DFT results

## Au3Zn (Pm-3m)
PBE results
elastic constant C44: 24.47 GPa
Poisson's ratio (Hill average): 0.434
longitudinal speed of sound in a polycrystal: 3.106 km/s
transverse speed of sound in a polycrystal: 1.057 km/s
elastic Debye temperature: 138.9 K

## Sc2GaN3 (P-3m1), lattice fixed to that of Sc2AlN3
MACE-MPA-0 (machine-learned potential) results
elastic constant C44: 111.1 GPa
Poisson's ratio (Hill average): 0.268
longitudinal speed of sound in a polycrystal: 8.799 km/s
transverse speed of sound in a polycrystal: 4.952 km/s
elastic Debye temperature: 748.9 K

## body-centered cubic molybdenum
AM05 results
elastic constant C44: 111.6 GPa
Poisson's ratio (Hill average): 0.303
longitudinal speed of sound in a polycrystal: 6.669 km/s
transverse speed of sound in a polycrystal: 3.547 km/s
elastic Debye temperature: 474.8 K
expt.: C44 110 GPa (single crystal, 293 K, ultrasonic), Poisson's ratio 0.305 (treated as isotropic solid), longitudinal speed of sound 6.25 km/s (polycrystal, 295 K), transverse speed of sound 3510 m/s, Debye temperature 460 K (calorimetric, low-temperature specific heat)

## Ag2TaNbO6 (R3)
MACE-MPA-0 (machine-learned potential) results
elastic constant C44: 29.68 GPa
Poisson's ratio (Hill average): 0.357
longitudinal speed of sound in a polycrystal: 4.787 km/s
transverse speed of sound in a polycrystal: 2.260 km/s
elastic Debye temperature: 324.6 K

## HfTi6C2N5 (R3m)
MACE-MPA-0 (machine-learned potential) results
elastic constant C44: 192.1 GPa

## YSc2GaN4 (I4/mmm)
PET-OMAD-S (machine-learned potential) results
elastic constant C44: 117.8 GPa
Poisson's ratio (Hill average): 0.237
longitudinal speed of sound in a polycrystal: 7.986 km/s
transverse speed of sound in a polycrystal: 4.689 km/s
elastic Debye temperature: 682.5 K

## BaSrIn4As4 (P-3m1)
PET-OMat-S (machine-learned potential) results
elastic constant C44: 28.65 GPa

## Ba3GeTe4 (Pm-3m)
PBEsol results
elastic constant C44: 9.41 GPa

## GeSSe (P3m1)
SevenNet-l3i5+D3(BJ) (machine-learned potential) results
elastic constant C44: 11.19 GPa

## wurtzite indium antimonide
AM05 results
remark: doubtful
elastic constant C44: 16.58 GPa
Poisson's ratio (Hill average): 0.298
Vickers hardness (empirical estimate): 2.922 GPa
longitudinal speed of sound in a polycrystal: 3.481 km/s
transverse speed of sound in a polycrystal: 1.868 km/s
elastic Debye temperature: 189.1 K
expt.: InSb (F-43m): Poisson's ratio 0.298 (isotropic average of measured elastic constants), microindentation hardness 225 kgf/mm², or 2.21 GPa, longitudinal speed of sound 3.66 km/s (298 K), transverse speed of sound 1.91 km/s (293 K); InSb (zincblende, F-43m): Debye temperature 205 K (from elastic constants, referred to 0 K)

## Co3TlN (Pm-3m)
PBE results
elastic constant C44: 81.07 GPa
largest spin moment on one atom: 0.989 μB
Poisson's ratio (Hill average): 0.310
longitudinal speed of sound in a polycrystal: 5.133 km/s
transverse speed of sound in a polycrystal: 2.694 km/s
elastic Debye temperature: 394.8 K

## Sn3Si (P-4m2)
PBEsol results
elastic constant C44: 33.36 GPa
Poisson's ratio (Hill average): 0.271
Vickers hardness (empirical estimate): 4.048 GPa
longitudinal speed of sound in a polycrystal: 4.056 km/s
transverse speed of sound in a polycrystal: 2.272 km/s
elastic Debye temperature: 240.4 K